Calculated properties

Ti3Pr2O8Cl2 in #60; hybrid DFT (HSE06) (remark: 4f levels left out); theoretical smallest direct gap 4.71 eV
Cs2CuHgBr6 in I4/mmm; hybrid DFT (HSE06); theoretical smallest direct gap 1.64 eV; theoretical electronic band gap Eg with SOC included 1.57 eV
CdCrF6 in R-3; hybrid DFT (HSE06); theoretical smallest direct gap 3.20 eV
CsAgMgBr4 in P21/m; hybrid DFT (HSE06); theoretical smallest direct gap 4.00 eV; theoretical electronic band gap Eg with SOC included 3.96 eV
SnAuYTe3 in #11; hybrid DFT (HSE06); theoretical smallest direct gap 1.36 eV; theoretical electronic band gap Eg with SOC included 0.92 eV; theoretical lowest direct energy gap with spin–orbit effects 1.26 eV
Bi3SbS6 in Cmc21; hybrid DFT (HSE06); theoretical smallest direct gap 1.91 eV; theoretical electronic band gap Eg with SOC included 1.13 eV; theoretical lowest direct energy gap with spin–orbit effects 1.27 eV
U3PbTl3Se8 in #166; hybrid DFT (HSE06); theoretical smallest direct gap 0.89 eV
α-nitrogen (N); hybrid DFT (HSE06); theoretical smallest direct gap 9.68 eV; theoretical electronic band gap Eg with SOC included 9.65 eV [expt.: N2 (Pa-3): optical gap 8.5 eV (film, 6 K, VUV absorption)]